Computed values

Experiment gives PbF2 (Fm-3m) a band gap of 5.84 eV (298 K, reflectance). DFT-r2SCAN gives cubic PbF2 a calculated VBM–CBM gap of 4.86 eV. DFT-PBE predicts that SnGe (I-4m2) has a calculated VBM–CBM gap of 0.00 eV. HSE06@PBE gives a nanosheet of MgZnI4 (P2/m) (2 layers thick) a calculated VBM–CBM gap of 2.91 eV. PBE+D3(BJ) predicts that In2TeSe (R3m) (remark: doubtful: the gap is so narrow that the bands may be crossed or inverted) has a calculated VBM–CBM gap of 0.06 eV. HSE06@PBE gives the (100) surface of GeSiO4 (P21) (4.3 Å film) a calculated VBM–CBM gap of 6.25 eV. PBE+D4 predicts that InAl2PAs2 (Imm2) has a calculated VBM–CBM gap of 1.16 eV. DFT-HSE06 predicts that HgZnSSe (P3m1) has a calculated VBM–CBM gap of 0.83 eV. Measurements on Si3N4 (amorphous) find a band gap of 5.0 eV (approximate value). MS2 gives β-Si3N4 (P63/m) a calculated VBM–CBM gap of 4.76 eV.